ZnSb2Se (space group R3m, no. 160) by r²SCAN+D3(BJ) -> average volume per atom 29 Å3/atom
PbBi2S4 (space group R-3m) by r²SCAN+rVV10 -> average volume per atom 26 Å3/atom; vs experimental value: PbBi2S4 (Pnma): volume = 25.19 Å³/atom (diffraction)
Ta2HfSi6 (space group C222) by TPSS -> average volume per atom 15 Å3/atom
Mg4CdZnS6 (space group P2/m) by PBEsol -> average volume per atom 18 Å3/atom
CuAgCdSiS2Te2 (space group C2, no. 5) by LDA -> average volume per atom 24 Å3/atom
In3Ga3AlP7 (indium gallium aluminum phosphide) (space group R3m, no. 160) by PBEsol -> average volume per atom 22 Å3/atom
W2ZnO4 (space group Fd-3m), -0.75% biaxial strain in the (111) plane by PBEsol -> average volume per atom 11 Å3/atom
intermetallic MgYPdCu (space group F-43m, no. 216) by PET-OMAD-S (machine-learned potential) -> average volume per atom 18 Å3/atom
Cu2Al2TeSeS2 (space group P1) by SOGGA -> average volume per atom 21 Å3/atom
PtSn2 (space group Pnnm) by PBEsol -> average volume per atom 23 Å3/atom; vs experimental value: PtSn2 (Fm-3m): volume = 22.19 Å³/atom (diffraction)
CsMgBeF5 (cesium magnesium beryllium fluoride) (space group P1, no. 1) by PBEsol -> average volume per atom 18 Å3/atom
KSrP (potassium strontium phosphide) (space group R-3m, no. 166) by PET-OMat-S (machine-learned potential) -> average volume per atom 35 Å3/atom
Y3LuO (yttrium lutetium oxide) (space group Pm-3m, no. 221) by HSE06 -> average volume per atom 24 Å3/atom
GeP (space group C2/m, no. 12) by PBEsol+D3(BJ) -> average volume per atom 20 Å3/atom
Nb3B4 (niobium boride) (space group Immm, no. 71) by PBEsol -> average volume per atom 10 Å3/atom; vs experimental value: volume = 10.97 Å³/atom (diffraction)
W2ReS5Te (space group Cm) by rVV10 -> average volume per atom 20 Å3/atom
CsLi2BiBr6 (cesium lithium bismuth bromide) (space group R-3, no. 148) by r²SCAN -> average volume per atom 37 Å3/atom
intermetallic Nb2IrCo5 (space group Amm2, no. 38) by HISS -> average volume per atom 12 Å3/atom
HfSnSe2Te2 (space group C2/m, no. 12), (100) plane strained biaxially by +2% by rVV10 -> average volume per atom 31 Å3/atom
Ga2NAs (space group P3m1) by r²SCAN -> average volume per atom 17 Å3/atom
Nb2CdC (niobium cadmium carbide) (space group P63/mmc, no. 194) by r²SCAN -> average volume per atom 16 Å3/atom
GaBr2I (space group P-1, no. 2) by LDA -> average volume per atom 32 Å3/atom
TaNb3Ni2 (space group Fmm2) by PBEsol -> average volume per atom 15 Å3/atom
Sr2Bi2O7 (space group Imma), -2.4% uniaxial strain along [001] by r²SCAN -> average volume per atom 15 Å3/atom